Computed values

* tetragonal Ba2NbO6Sn (space group P4/mmm), (001) in-plane biaxial strain of -2.25%, no out-of-plane cell relaxation: PET-MAD-S 1.6 (machine-learned potential) energy relative to the unstrained cell 17.93 meV/atom, mean in-plane stress, positive in tension -9.745 GPa
* B3 zinc(II) oxide, -1.5% equibiaxial strain in (111): LDA (remark: without LO-TO splitting) top optical phonon 422 cm-1; vs observed: unstrained ZnO (P63mc): highest zone-centre phonon = 551.7 cm⁻¹ (single crystal, 10 K, inelastic neutron scattering)
* cubic ordered Ge0.5Si0.5O2 (space group F-43m): PBE energy of formation -2.14 eV/atom
* tetragonal Ba3O9Ti2Zr (space group P4/mmm): r2SCAN (remark: doubtful) hole mass (harmonic mean over directions) 1.320 m_e
* Ti3VSi2Ge2 (space group Pmmm): PBEsol density of states within about 0.2 eV of the Fermi level 0.666 states/eV per atom
* orthorhombic BiGaO3 (space group Imma): SevenNet-l3i5 (machine-learned potential) shear modulus (Hill average) 57.19 GPa, Young's modulus (Hill average) 152.1 GPa, energy relative to the Pm-3m structure -146.1 meV/atom, Poisson's ratio (Hill average) 0.330, longitudinal speed of sound in a polycrystal 5.007 km/s, transverse speed of sound in a polycrystal 2.524 km/s
* monoclinic zirconium oxide: PBEsol lattice constant a 5.128 Å, lattice constant b 5.212 Å, lattice constant c 5.296 Å, density 5.864 g/cm³, mean distance to the nearest neighbour 2.083 Å, β of the conventional cell 99.61 °; vs observed: a = 5.151, b = 5.212, c = 5.317 Å (high-resolution neutron powder diffraction, on the paper's own axes), density = 5.7 g/cm³ (monoclinic, given as specific gravity)
* wurtzite AlN (space group P63mc), -2% biaxial strain in the (0001) plane: PBE static permittivity 8.5; vs observed: unstrained AlN (wurtzite, P63mc): static permittivity = 8.5 (approximate)
* gallium(II) telluride, 2D slab: LDA ionization energy 5.46 eV
* Nb2WMoS8 (space group P3m1), +2% biaxial strain in the (0001) plane: GFN1-xTB (tight binding) (remark: doubtful: it relaxed to a cell whose proportions differ from the given one's by over 8%) density of states within about 0.4 eV of the Fermi level 0.486 states/eV per atom, energy relative to the unstrained cell 7.592 meV/atom, mean in-plane stress, positive in tension 3.325 GPa
* rhombohedral ordered ZnZr0.5Ti0.5O3 (space group R-3), R-3 ordering, 100% unlike pairs: PBE hole mass (harmonic mean over directions) 2.061 m_e, energy relative to the R3 order 5.963 meV/atom
* rhombohedral CuFLuP (space group R3m): optB88-vdW (remark: doubtful: it includes the strain energy of another functional's geometry) energy of formation -1.75 eV/atom
* tetragonal PbTe2Zn (space group P-4m2): MACE-MPA-0 (machine-learned potential) lowest optical phonon at the zone centre (negative if imaginary) 27.25 cm⁻¹
* tetragonal HfTe8W (space group P422), -0.75% equibiaxial strain in (001): revPBE density of states within about 0.2 eV of the Fermi level 0.294 states/eV per atom
* hexagonal HfLuMg6 (space group P-6m2): PET-OMAD-S (machine-learned potential) shear modulus (Hill average) 28.22 GPa, Young's modulus (Hill average) 70.71 GPa, elastic constant C11 89.07 GPa, elastic constant C12 37.74 GPa, elastic constant C13 18.03 GPa, elastic constant C33 103.5 GPa
* AlB4N3As2 (space group Cm), at 4 GPa: rev-vdW-DF2 volume 12.0 Å³/atom